Computed values

Sc6InAgZn4 in I4/mmm, no. 139
functional: r²SCAN
density of states within about 0.4 eV of the Fermi level: 0.733 states/eV per atom

LaHfSbO6 in P312
functional: GGA-PBEsol
static dielectric constant: 17.9

ordered Cd0.5Hg0.5Se0.25Te0.75 in P3m1, no. 156
functional: Stillinger-Weber (force field)
shear modulus (Hill average): 18.05 GPa
Young's modulus (Hill average): 47.69 GPa
elastic constant C11: 70.41 GPa
elastic constant C12: 33.69 GPa
elastic constant C13: 29.85 GPa
elastic constant C33: 72.48 GPa

MgSiO3 in R32, no. 155
functional: SCAN
volume: 8.6 Å³/atom
expt.: MgSiO3 (Pbca): volume = 10.39 Å³/atom (diffraction)

ScZrP2 in P4/mmm, no. 123
functional: r²SCAN
resistivity times mean free path, ρλ (in the basal plane): 14.59 10⁻¹⁶ Ω m²
resistivity times mean free path, ρλ (along c): 13.17 10⁻¹⁶ Ω m²

La3MgN in P4/mmm, no. 123
functional: PET-OMat-S (machine-learned potential)
shear modulus (Hill average): 21.47 GPa
Young's modulus (Hill average): 52.57 GPa
elastic constant C11: 60.67 GPa
elastic constant C12: 26.38 GPa
elastic constant C13: 21.36 GPa
elastic constant C33: 37.10 GPa

NaPS in P2_1/m, no. 11
functional: r²SCAN
hole mass (harmonic mean over directions): 0.446 m_e

Sr2Sc2Si2O in I4/mmm, no. 139
functional: SevenNet-l3i5 (machine-learned potential)
formation energy: -1.29 eV/atom

Sc3As2S in P-3m1, no. 164, (0001) biaxial strain, ε_∥ = +3.6%, ε_⊥ = 0
functional: r²SCAN
density of states within about 0.2 eV of the Fermi level: 0.333 states/eV per atom
energy relative to the unstrained cell: 32.78 meV/atom
mean in-plane stress, positive in tension: 6.880 GPa

ordered K0.5Rb0.5HF2 in I422, no. 97
functional: vdW-DF2
mean electron effective mass: 0.54 m_e

Mg2Hf4CN in P-3m1, no. 164
functional: HSE06
calculated band gap: 0.00 eV

TiTaPtAl3 in Amm2, no. 38
functional: WC
volume: 15.6 Å³/atom

W2RuNi in Pmm2
functional: SOGGA11
formation energy: 0.05 eV/atom

Li2GaRhO4 in P2/m, no. 10
functional: GGA-PBEsol
formation energy: -1.67 eV/atom

Ca3MgSe4 in P-43m
functional: r²SCAN
mean lattice thermal conductivity at 300 K: 4.614 W/(m K)
mean lattice thermal conductivity at 300 K with a single isotope of each element: 4.712 W/(m K)

FeHfF6 in R-3m, no. 166
functional: r2SCAN+rVV10
largest spin moment on one atom: 3.618 μB

BaMg2ZnGa in I4mm, no. 107
functional: GGA-PBEsol
lowest optical phonon at the zone centre (negative if imaginary): 89.94 cm⁻¹
resistivity from phonons at 300 K (in the basal plane): 39.38 μΩ cm
resistivity from phonons at 300 K (along c): 21.68 μΩ cm
electron-phonon coupling constant λ: 0.483
electrons' mean free path at 300 K: 6.281 nm

CaPdSn in P4/nmm, no. 129, same cell size and shape as CaNiSn
functional: HSE06
lowest optical phonon at the zone centre (negative if imaginary): 56.72 cm⁻¹

Ga2AlP2N in I-4m2
functional: GGA-PBEsol
bulk modulus: 105 GPa

tetragonal SnP
functional: r²SCAN
volume: 22.4 Å³/atom

InAuZrCl6 in P3m1, no. 156
functional: r²SCAN
mean electronic relative permittivity: 3.606
long-wavelength refractive index (mean over directions): 1.899

ordered BaSe0.25Te0.75 in Pmmm, no. 47
functional: LDA
hole mass (harmonic mean over directions): 0.359 m_e

NbTi2MoB4 in Amm2, no. 38
functional: GGA-PBEsol
bulk modulus: 263 GPa

Te2As2S in R-3m, no. 166
functional: rVV10
remark: without LO-TO splitting
highest zone-center phonon frequency: 213 cm-1

trigonal Cs3Sb2Cl9 in P-3m1, no. 164
functional: HSE06
calculated band gap: 3.05 eV
expt.: optical gap = 2.86 eV (295 K, UV-vis absorption)

Na4GaI5 in I4/m, no. 87
functional: GGA-PBEsol
transverse speed of sound in a polycrystal: 1.505 km/s
elastic Debye temperature: 155.6 K

BAl3Sb4 in R3m
functional: SCAN+rVV10
calculated band gap: 0.00 eV

BaZnGe in P6_3/mmc, no. 194, +2.4% biaxial strain parallel to (0001)
functional: r2SCAN+SOC
density of states within about 0.2 eV of the Fermi level: 0.129 states/eV per atom

MgTe in F-43m, no. 216
functional: GGA-PBEsol
mean electronic relative permittivity: 5.602
long-wavelength refractive index (mean over directions): 2.367
birefringence (extraordinary less ordinary index): 0.000

Hf2S in P6_3/mmc, no. 194, +1.5% biaxial strain parallel to (0001)
functional: GW (G0W0@PBEsol)
calculated band gap: 0.00 eV

IrRh2Al3 in Cmmm
functional: vdW-DF3-opt2
formation energy: -1.03 eV/atom

Rb2VMnF6 in Fm-3m, no. 225
functional: LDA
remark: doubtful: it includes the strain energy of another functional's geometry
formation energy: -2.76 eV/atom